B32 LiAl (+1% (111) biaxial strain) was studied in LDA (VWN), where its density of states within about 0.2 eV of the Fermi level equals 0.179 states/eV per atom and its mean Fermi velocity equals 5.513 10⁵ m/s.
Within DFT (PBE), MnHfO₃ in R3c is found to have a volume of 12.1 Å³/atom.
Cs2Nb2I3Br3 in Amm2 was studied in DFT (PBE), where its calculated smallest direct gap equals 0.930 eV.
WSeTe in P63mc (-0.75% biaxial strain in the (0001) plane) was studied in PBE+D3(BJ), where its static permittivity equals 15.8.
Within DFT (PBEsol), Co₂CuAl₃ in C2/m (-3.6% (001) biaxial strain) is found to have a net moment of 0.15 μB/atom.
Within PBEsol+D3(BJ), a sheet of Sb2Te3 (+6% biaxial strain in its plane) is found to have an electron affinity of 5.24 eV.
Within PBE+D4, In4Ga2As3Sb3 in Amm2 (at 3 GPa) is found to have a volume of 23.0 Å³/atom.
In the lab, Cu (Fm-3m) shows a bulk modulus of 137.1 GPa (300 K, ultrasonic pulse-echo). Cu was studied in revPBE, where its bulk modulus equals 126 GPa.